1. LiZrSe$_{2}$ [P$\bar{3}$m1, trigonal], (10$\bar{1}$0)-oriented surface, 9.6 Å thick film: r2SCAN+SOC work function 4.49 eV
2. YNiZnSi$_{2}$ [I$\bar{4}$m2, tetragonal], (100)-oriented surface, 3.9 Å thick film: GGA-PBEsol density of states within about 0.2 eV of the Fermi energy 0.407 states/eV per atom
3. LaZnSi [F222, orthorhombic]: SOGGA cell volume per atom 21.3 Å³/atom
4. CaHg$_{2}$ [P6/mmm, hexagonal], (11$\bar{2}$0)-oriented surface, 12.2 Å thick film: PET-OMat-S (machine-learned potential) surface formation energy 0.54 J m⁻²
5. Nb$_{2}$CN [P6$_{3}$/mmc, hexagonal], (11$\bar{2}$0)-oriented surface, 6.2 Å thick film: GGA-PBEsol theoretical band gap 0.00 eV
6. 3R-tungsten disulfide: HSE06+D3(BJ) theoretical band gap 1.59 eV; vs observed: optical gap = 2.07 eV (3R)
7. V$_{5}$MnRu$_{4}$ [P4/mmm, tetragonal], (101)-oriented surface, 11.5 Å thick film: HSE06 hybrid DFT work function 3.83 eV
8. Pt$_{4}$Ag, (101)-cut slab, thickness ≈ 10 Å, indexed as {531} in the underlying cubic cell, Pd substituted for the outermost Pt: GGA-PBEsol work function 4.87 eV
9. CuZn$_{2}$GaS$_{4}$ [I$\bar{4}$2m, tetragonal]: r2SCAN meta-GGA unit-cell edge length a 5.358 Å, c-axis lattice parameter 10.63 Å; vs observed: a = 5.363, c = 10.587 Å (299 K, diffraction)
10. AgCu$_{4}$F$_{8}$ [C2/m, monoclinic], point defect V$_{\mathrm{Cu}}^{0}$ (site 1 of 2), supercell size: 26 atoms: GGA-PBEsol density of states within about 0.4 eV of the Fermi energy 0.468 states/eV per atom, spin polarisation near the Fermi level -83.56 %, total magnetic moment per cell 5 μ_B, maximum local spin moment 0.661 μ_B
11. In2SnGeTe4 [P2/m], neutral Ge-on-In antisite (site 2 of 2), 32-atom cell, from the pure elements: r2SCAN+rVV10+SOC E$_{form}$ 0.71 eV
12. L12 FePd$_{3}$, point defect Cd$_{\mathrm{Fe}}$, on 1 of 8 sublattice sites: GGA-PBEsol density of states within about 0.4 eV of the Fermi energy 0.947 states/eV per atom, spin polarisation near the Fermi level -40.34 %, total magnetic moment per cell 29.31 μ_B, maximum local spin moment 3.302 μ_B
13. Y3PSb2 [C2/m]: r2SCAN meta-GGA cell volume per atom 27.4 Å³/atom
14. Sr$_{4}$As$_{2}$Te [Fd$\bar{3}$m, cubic]: GGA-PBEsol modulus of rigidity (Hill average) 5.34 GPa, Young's modulus (Voigt–Reuss–Hill average) 15.11 GPa, elastic stiffness coefficient c$_{11}$ 32.61 GPa, elastic stiffness coefficient c$_{12}$ 28.73 GPa
15. Ga$_{3}$PAs$_{2}$ [P3m1, trigonal], point defect V$_{\mathrm{As}}^{0}$ (site 1 of 4), 36-site supercell, all Δμ = 0 relative to the elemental phases: MS1 (remark: doubtful: it includes the strain energy of another functional's geometry) E$_{form}$ 3.43 eV
16. HfCoPtIn [R3m, rhombohedral], point defect V$_{\mathrm{Co}}^{0}$, supercell size: 32 atoms: HSE06 hybrid DFT density of states within about 0.4 eV of the Fermi energy 0.198 states/eV per atom, spin polarisation near the Fermi level 20.43 %, total magnetic moment per cell 1.189 μ_B, maximum local spin moment 1.881 μ_B
17. 4H(a)-tantalum diselenide: DFT-LDA density of states within about 0.4 eV of the Fermi energy 0.664 states/eV per atom
18. Hf$_{4}$Co$_{7}$Ge$_{6}$ [Im$\bar{3}$m, cubic], point defect Zr$_{\mathrm{Hf}}$, on 1 of 8 sublattice sites: r2SCAN meta-GGA unit-cell edge length a 7.785 Å, average nearest-neighbor distance at the 12-coordinate dopant site 2.787 Å, volumetric strain based on volume per atom 0.225 %
19. Ni$_{4}$AgAl$_{5}$ [P4/mmm, tetragonal], (110)-oriented surface, 4.1 Å thick film: GGA-PBEsol (remark: doubtful) density of states within about 0.2 eV of the Fermi energy 0.558 states/eV per atom
20. Ga$_{4}$AlAs$_{5}$ [Cm, monoclinic], (010)-oriented surface, 8.1 Å thick film: GGA-PBEsol E$_{vac}$ − E$_{CBM}$ 4.12 eV
21. TiTcCoSn [F$\bar{4}$3m, cubic], (110)-oriented surface, 4.3 Å thick film: GGA-PBEsol surface formation energy 1.98 J m⁻²
22. BaIr [P63/mmc], (11-20) surface, 10.9 Å film: GGA-PBEsol surface formation energy 0.76 J m⁻²
23. InGaAsSb [P4mm, tetragonal]: r2SCAN meta-GGA density of states within about 0.4 eV of the Fermi energy 0.342 states/eV per atom
24. TiTaSn [I4/mmm]: GGA-PBEsol density of states within about 0.2 eV of the Fermi energy 0.654 states/eV per atom